Crystal	Space group	System	measured	Theory	Remark	Result
Gd1 Sb1	-	(001)-cut slab, ≈9-Å-thick layer	-	DFT (LDA)	-	work function 4.1 eV
galena (PbS)	Fm-3m	neutral S-on-Pb antisite, 32-atom cell, Pb-rich	-	r2SCAN+rVV10	doubtful: it includes the strain energy of another functional's geometry	energy of formation 4.6 eV
orthorhombic GeS	Pnma	sheet, 3 layers	GeS (orthorhombic layered, Pnma): ionisation energy = 5.74 eV (XPS)	HSE06@PBE	-	ionization energy 5.3 eV
Ag2 Sr1	Imma	(1 1 0)-oriented surface, film 4.0 angstroms in thickness	-	DFT-PBE	doubtful: it includes the strain energy of another functional's geometry	E_surf 0.9 J/m2
Ir3 Se4 Te4	P-1	neutral native Se interstitial (Se_i), relative to the pure elements, supercell of 33 atoms	-	PET-OMAD-S (machine-learned potential)	-	energy of formation 2.7 eV
Ag	-	(001)-cut slab, thickness ~12 Å, Pt replacing the outermost Ag atoms	-	DFT-r2SCAN	-	electronic density of states near the Fermi level (within about 0.2 eV) 0.536 states/eV per atom
Al1 B2 In3 Sb6	P2	Sn atom occupying a Sb lattice site (Sn_Sb) (next to 1 B), 1 of 12 replaced	-	SevenNet-0 (machine-learned potential)	-	ΔE_sub 0.3 eV
α-quartz SiO2	P3221	(0001)-oriented surface, film 5.5 angstroms in thickness	bulk SiO2 (quartz, P3121): band gap = 9.0 eV (approximate)	HSE06@PBE	-	theoretical E_g 5.3 eV